Computed values

crystal  space group  system  functional  remark  result  measured
Mn₃CuZn₄  #65  +2.4% shear strain between [010] and [001]  PET-OMat-S (machine-learned potential)  -  energy relative to the unstrained cell 1.202 meV/atom; shear stress 1.185 GPa  -
B2 TiPt  -  at 3 GPa  PW91+SOC  -  volume 15.8 Å³/atom  TiPt (Pm-3m) at ambient pressure: volume = 16.26 Å³/atom (diffraction)
InSbSTe2  -  sheet, on the lattice of BiSbSTe2  PBE  doubtful  electron affinity 4.56 eV  -
Sc₃Ga₂AlN₆  #8  +0.8% biaxial strain in the (100) plane  PBE  -  hole mass (harmonic mean over directions) 0.824 m_e; energy relative to the unstrained cell 1.545 meV/atom; mean in-plane stress, positive in tension 2.398 GPa  -